First-principles data

Within DFT-PBEsol, a neutral Sb antisite on the Sc site (site 1 of 2) in a sheet of Sc2Bi2Sb2Te9 (30-atom cell, from the pure elements) is found to have a formation energy of 2.8 eV. Within DFT-r2SCAN, rhombohedral KZrTe2 (#160) is found to have a lattice constant a of 4.154 Å, a lattice constant c of 25.41 Å, a density of 5.057 g/cm³, a mean distance to the nearest neighbour of 3.077 Å and a shortest distance between two atoms of 2.954 Å. A W-on-Cd substitution in rock salt CdS (1 in 16) was studied in DFT (LDA) (remark: doubtful: the moment doesn't fit the electron count, so bands are partly filled on this k-mesh), where its net spin moment of the cell equals 2.945 μB and its largest spin moment on one atom equals 1.772 μB. A (001) film of Pd4Au3 (about 10 Å thick ({110} on the underlying cubic axes)) was studied in OFR2, where its density of states within about 0.2 eV of the Fermi level equals 1.162 states/eV per atom. Within HISS, the (110) surface of Ir2NiGe4 (C2/m) (10.1 Å film) is found to have a calculated band gap of 0.0 eV. When SiC (4H, P63mc) is measured, the density is 3.21 g/cm³. orthorhombic SiC (#38) was studied in DFT-r2SCAN, where its lattice constant a equals 3.089 Å, its lattice constant b equals 6.308 Å, its lattice constant c equals 8.962 Å, its density equals 3.050 g/cm³, its mean distance to the nearest neighbour equals 1.800 Å and its shortest distance between two atoms equals 1.665 Å. Within DFT (LDA), hexagonal Mn3Fe (#194) (remark: doubtful: it includes the strain energy of another functional's geometry) is found to have a formation energy of -0.1 eV/atom. A two-dimensional (2D) nanosheet of AlTe was studied in DFT-r2SCAN, where its ionization potential equals 5.3 eV. Within DFT-HSE06, cubic ordered In0.25Ga0.75As (#221) (remark: doubtful: the cell and its end members may not have kept one structure) is found to have an energy of mixing from InAs and GaAs in the Fm-3m structure of 33.62 meV/atom. A neutral Co antisite on the Ru site in tetragonal LaRuCoB2 (#119) (25-atom cell, from the pure elements) was studied in DFT-r2SCAN, where its formation energy equals 0.4 eV. Within DFT-PBEsol, a neutral In antisite on the Ga site (site 1 of 2) in orthorhombic ordered BaIn0.5Ga1.5 (#69) (24-atom cell) is found to have a density of states within about 0.4 eV of the Fermi level of 0.654 states/eV per atom. Within SG4, Sc5Pt4Ga (P4/mmm) is found to have a density of states within about 0.2 eV of the Fermi level of 0.622 states/eV per atom. Zr2V2MoIr (Cmcm) was studied in DFT-PBEsol, where its density of states within about 0.4 eV of the Fermi level equals 0.884 states/eV per atom and its energy of mixing from Zr2V3Ir and Zr2Mo3Ir in the P63/mmc structure equals -24.17 meV/atom. Within HLE16, orthorhombic Na2Ga2GeSe6 (#43) is found to have a calculated widest gap near the Fermi level of 2.441 eV and a calculated gap between filled and empty levels of 2.441 eV. Within PET-OMat-S (machine-learned potential), a neutral vacancy on the Sb sublattice in tetragonal SrPdSb (#109) (30-atom cell, from the pure elements) is found to have a formation energy of 2.3 eV. Within PET-MAD-S 1.6+D3(BJ) (machine-learned potential), a two-dimensional (2D) nanosheet of rhombohedral WS2 (2 layers) is found to have a cleavage energy of 0.5 J/m2. Within r2SCAN+SOC, an Ag-on-Ge substitution in β-MoGe2 (#139) (1 in 18) is found to have a substitution energy of 1.9 eV. Within PBEsol+U, the (100) tetragonal PrRh2Si2 surface (#139) (4.0 Å film) (remark: doubtful: it includes the strain energy of another functional's geometry) is found to have a surface energy of 2.0 J/m2. Within r2SCAN+rVV10, Hf2ZrSnSe7S (Cm) is found to have a formation energy of -1.3 eV/atom. Within DFT-r2SCAN, the (100) tetragonal MnFe2B surface (#82) (8.3 Å film) is found to have a density of states within about 0.2 eV of the Fermi level of 0.637 states/eV per atom, a spin polarisation near the Fermi level of -17.90 % and a largest spin moment on one atom of 3.667 μB. Within PBEsol+D3, a neutral vacancy on the S sublattice (site 3 of 3) in monoclinic GaS (#12) (36-atom cell, S-rich) (remark: doubtful: it includes the strain energy of another functional's geometry) is found to have a formation energy of 2.8 eV. A two-dimensional (2D) nanosheet of orthorhombic GaAlSe3 (#36) (1 layer) was studied in rVV10, where its cleavage energy equals 0.4 J/m2. Within DFT-HSE06, monoclinic CdGa4Sb4Se (#8) is found to have a calculated widest gap near the Fermi level of 0.721 eV and a calculated gap between filled and empty levels of 0.721 eV. In the lab, SnS (orthorhombic monolayer, Pnma) shows an optical gap of 1.4 eV (monolayer, UV-visible absorption). Within rVV10, a two-dimensional (2D) nanosheet of orthorhombic SnS (#36) (2 layers) is found to have a calculated band gap of 1.3 eV.